r2SCAN+U+rVV10 run on Rb₃CoO₃I (space group P6₃/m) finished: ρ = 4.06 g cm⁻³, formation energy ΔE_cp relative to the most competing phases = 20 meV atom⁻¹
r2SCAN run on Li₃CuS₂ (space group Ibam) finished: ρ = 2.79 g cm⁻³, formation energy ΔE_cp relative to the most competing phases = 26 meV atom⁻¹, atomisation energy per atom = 3.58 eV per atom
r2SCAN run on Nb9B2C7 (space group Cmmm) finished: average volume per atom = 11.3 Å³/atom
r2SCAN run on Li2SrCa2O4 (space group R-3m) finished: average volume per atom = 12.7 Å³/atom
PBE run on TaCo₃B₂ (space group P6/mmm) finished: net magnetization = 0.00 Bohr magnetons per atom
r2SCAN run on Ba₂ZnB₆O₁₂ (space group R3̄) finished: heat of formation = -2.71 eV per atom
r2SCAN, from the Fermi surface run on SrIn4 (space group C2/m) finished: mean plasma frequency = 3.13 eV
diffusion Monte Carlo on cohesion (with LDA's fixed nodes, against r2SCAN+rVV10) run on Be₃As₂ (space group I4̄2d) finished: cohesive energy correction ΔE_coh from diffusion quantum Monte Carlo = -0.40 eV per atom
r2SCAN run on RbAg2SbS4 (space group I-42m) finished: heat of formation = -0.49 eV per atom
the RPA on the volume (on PBEsol's orbitals) run on KLi₆AsSe₂ (space group R3̄m) finished: V_0 (RPA) = 18.02 Å³/atom
r2SCAN+rVV10 run on WO₂F₂ (space group P2₁2₁2₁) finished: ρ = 5.84 g cm⁻³, formation energy ΔE_cp relative to the most competing phases = 102 meV atom⁻¹, atomisation energy per atom = 5.71 eV per atom
r2SCAN run on Li₂MgSiO₄ (space group Pc) finished: average volume per atom = 10.2 Å³/atom; vs measured: Li2MgSiO4 (P21/c): volume 10.51 Å³/atom (diffraction)
r2SCAN+rVV10 run on K2B2O3S (space group P1) finished: ρ = 2.07 g cm⁻³, atomisation energy per atom = 5.36 eV per atom
r2SCAN+U run on BaNiO₃ (space group Pm3̄m) finished: average volume per atom = 12.5 Å³/atom; vs measured: BaNiO3 (P63mc): volume 13.20 Å³/atom (diffraction)
r2SCAN run on Y₃GaGe (space group Pnma) finished: heat of formation = -0.69 eV per atom
r2SCAN+rVV10 run on RbYCdTe₃ (space group Cmcm) finished: average volume per atom = 35.1 Å³/atom